Computed values

Within SOGGA, Ag2CdGeSe3Te (Cm) (under uniaxial strain of +1% in the [100] direction) is found to have a total energy per atom referenced to zero strain of 0.351 meV atom⁻¹ and a uniaxial stress (+ tensile, − compressive) of 0.438 GPa.
SrIn2O4 (R-3m) was studied in DFT (LDA), where its average volume per atom equals 15.5 Å^3/atom. When SrIn2O4 (Pnma) is measured, the volume is 13.10 Å³/atom (diffraction).
Within TPSS, Sc3Ga (Immm) is found to have a DOS within ~0.2 eV of E_F of 0.906 states/eV per atom and an average v_F of 2.694 10⁵ m/s.
Within r2SCAN+rVV10, C6H3Cl3 (C2/c) (-2.4% biaxial strain in the (001) plane, other dimensions held) is found to have a direction-averaged hole mass m_h (harmonic mean) of 1.676 m_0, a total energy per atom referenced to zero strain of 1.745 meV atom⁻¹ and an average of the two in-plane principal stresses (tension taken as positive) of -0.903 GPa.
Within PBEsol+DMFT, MnSn2 (I4/mcm) (under biaxial strain of +2.4% in the (110) plane) is found to have a calculated electronic band gap of 0.00 eV.
Ta6IrRh (Pm-3) was studied in r2SCAN+SOC, where its average volume per atom equals 16.9 Å^3/atom.
CsInTe2 (Ama2) was studied in hybrid DFT (HSE06), where its average volume per atom equals 52.4 Å^3/atom. Measurements on CsInTe2 (C2/c) find a volume of 42.56 Å³/atom (293 K, diffraction).
Within PET-OMat-S (machine-learned potential), Fe2Ir4Ni3 (C2/m) (remark: not the ground state) is found to have a bulk elastic modulus of 188 GPa.
Within DFT (LDA), Mo2Si (P-31m) (under biaxial strain of +1.5% in the (0001) plane) is found to have a DOS within ~0.2 eV of E_F of 0.465 states/eV per atom.
KLaHf2O6 (P4/mmm) (lattice fixed to that of KLaTi2O6) was studied in MACE-MPA-0 (machine-learned potential), where its Voigt–Reuss–Hill shear modulus equals 112.1 GPa, its modulus of elasticity (Hill average) equals 299.1 GPa, its C11 equals 518.0 GPa, its C12 equals 163.1 GPa, its C13 equals 190.6 GPa and its C33 equals 585.4 GPa.
Within PBEsol+DMFT, Sc4RhCu2Sn (R-3m) is found to have a largest local d moment surviving at long times in the paramagnet of 0.023 Bohr magnetons, a max. instantaneous d moment of 1.190 Bohr magnetons and an effective mass enhancement of 1.006.
Cd2Sn3O8 (C2/m) was studied in hybrid DFT (HSE06), where its calculated smallest valence-to-conduction band gap at the same k-point equals 2.884 eV.
Within MACE-MPA-0 (machine-learned potential), Ge7S5Se2 (C2/m) is found to have an average volume per atom of 21.0 Å^3/atom.
NaPbLaBr6 (P3) was studied in MACE-MPA-0 (machine-learned potential), where its bulk elastic modulus equals 29 GPa.
Within DFT (r2SCAN), beta-W is found to have a lattice parameter a of 5.060 angstrom, a crystal density of 18.85 g/cm³, an average nearest-neighbour interatomic distance of 2.605 angstrom, a minimum first-shell distance around W of 2.530 angstrom and a d_max from W to its first coordination shell of 3.099 angstrom. As measured, W (Pm-3n) has a = 5.051 Å (β-W (A15)) and a density of 19.1 g/cm³ (β (A15, Cr3Si type), pycnometric).
Within PET-OMat-S+D3(BJ) (machine-learned potential), LiTaI6 (C2/m) is found to have a bulk elastic modulus of 12 GPa.
Ti2CoPd2Si4 (P-3m1) (-0.8% uniaxial strain along [11-20]) was studied in DFT (PBEsol), where its DOS within ~0.2 eV of E_F equals 0.593 states/eV per atom, its total energy per atom referenced to zero strain equals 0.459 meV atom⁻¹ and its uniaxial stress (+ tensile, − compressive) equals -1.071 GPa.
Within r2SCAN+D3(BJ), C12H4F4Cl2Se2 (P-1) (under uniaxial strain of -0.5% in the [010] direction) is found to have a calculated smallest valence-to-conduction band gap at the same k-point of 1.891 eV.
Y3Ni2MnAl3 (P-62m) (uud state) was studied in DFT (r2SCAN), where its highest spin moment of any atom equals 3.262 Bohr magnetons.
Within HSE06+D3, ZrTeSe4 (C2/m) (+1.5% biaxial strain in the (100) plane) is found to have a d_max from Te to its first coordination shell of 2.779 angstrom and an out-of-plane strain ε_⊥ for the (100) orientation of -0.944 %.
Ba4As2S (Fd-3m) was studied in DFT (r2SCAN), where its crystal density equals 3.920 g/cm³, its average nearest-neighbour interatomic distance equals 3.181 angstrom, its lattice parameter a equals 13.53 angstrom and its ⟨d⟩ from the As site to its 6 NNs equals 3.261 angstrom.
GaSb (Cmcm) was studied in DFT (r2SCAN) (remark: doubtful: it relaxed to a cell whose proportions differ from the given one's by over 8%), where its average volume per atom equals 25.1 Å^3/atom.
Cr3Ge (Fm-3m) (under biaxial strain of -1% in the (111) plane) was studied in r2SCAN+SOC, where its DOS within ~0.2 eV of E_F equals 0.650 states/eV per atom, its highest spin moment of any atom equals 2.201 Bohr magnetons and its maximum absolute site-resolved orbital moment m_orb equals 0.013 Bohr magnetons.
Within MACE-MPA-0 (machine-learned potential), CsTmS2 (P6_3/mmc) is found to have a Voigt–Reuss–Hill shear modulus of 27.02 GPa, a modulus of elasticity (Hill average) of 67.43 GPa, a C11 of 81.19 GPa, a C12 of 25.09 GPa, a C13 of 24.86 GPa and a C33 of 89.22 GPa.